- orthorhombic Re2Ag (Cmmm, orthorhombic): r2SCAN average volume per atom 15.2 Å^3/atom
- TiVO4 (I-4m2), started as I-4m2: HSE03 maximum spin magnetic moment on a single atom 0.891 Bohr magnetons
- cubic TiAg (Pm-3m, cubic), on the lattice of LuAg: PBE elastic tensor component C12 20.12 GPa, elastic tensor component C44 26.03 GPa, maximum spin magnetic moment on a single atom 0.936 Bohr magnetons, Poisson's ratio (Hill) 0.299
- SnWS2Se2, two-dimensional structure: LDA vacuum work function 5.54 eV
- hexagonal MnFeAs (P-62m, hexagonal), -1.5% biaxial strain in the (10-10) plane: PET-OMat-S (machine-learned potential) average volume per atom 12.9 Å^3/atom; vs experiment: unstrained MnFeAs (P-62m): volume = 13.38 Å³/atom (diffraction)
- monoclinic SnSi2O6 (C2, monoclinic): rigid-ion Morse (force field) bulk elastic modulus 22 GPa
- Ni4GeSi3 (Pm), on the lattice of Pt4GeSi3: optB86b-vdW density of states N(E) averaged over approximately EF ± 0.2 eV 0.404 states/eV per atom
- tetragonal Si2CGe (P-4m2, tetragonal), -1% uniaxial strain along [110]: r2SCAN strain energy 0.944 meV/atom, uniaxial tensile stress (negative in compression) -1.877 GPa
- orthorhombic LiAgCu (Imma, orthorhombic): SevenNet-0 (machine-learned potential) Voigt–Reuss–Hill shear modulus 21.57 GPa, Young's modulus E in the Hill approximation 58.53 GPa, Poisson's ratio (Hill) 0.357, longitudinal sound velocity vl (polycrystalline) 4.069 km s⁻¹, transverse sound velocity vt of the polycrystalline aggregate 1.921 km s⁻¹, elastic Debye temperature θD 250.9 K
- Sn3Si3C4Ge2 (P3m1), at 20 GPa: PET-MAD-S 1.6 (machine-learned potential) average volume per atom 14.2 Å^3/atom
- tetragonal SmRuSi (P4/nmm, tetragonal), +1.6% biaxial strain in the (001) plane: PBEsol lattice parameter along the a axis 4.271 angstrom, cell parameter along the c axis 6.584 angstrom, crystallographic density Dx 7.729 g cm⁻³, mean nearest-neighbour distance 2.626 angstrom, distance from ruthenium to the closest atom in its first coordination shell 2.416 angstrom, longest Ru bond length in the first coordination shell 2.416 angstrom; vs experiment: unstrained SmRuSi (P4/nmm): a = 4.183, c = 6.686 Å (diffraction)
- tetragonal ZrGeO4 (zirconium germanate) (I-4m2, tetragonal): PBEsol static dielectric constant ε0 13.2
- orthorhombic Au2Se3 (gold(III) selenide) (Fdd2, orthorhombic): PBE (remark: doubtful) Voigt–Reuss–Hill shear modulus 12.54 GPa, Young's modulus E in the Hill approximation 33.56 GPa, Poisson's ratio (Hill) 0.338, longitudinal sound velocity vl (polycrystalline) 2.446 km s⁻¹, transverse sound velocity vt of the polycrystalline aggregate 1.210 km s⁻¹, elastic Debye temperature θD 139.3 K
- B2 MgAg (Pm-3m, cubic): PET-OMAD-S (machine-learned potential) (remark: without LO-TO splitting) top zone-centre optical mode 210 cm⁻¹
- Cd3SeTe2 (Imm2), +0.75% biaxial strain in the (010) plane: WC average volume per atom 32.5 Å^3/atom
- FeNiBP (Pm), at 6 GPa: PBEsol density of states N(E) averaged over approximately EF ± 0.2 eV 0.557 states/eV per atom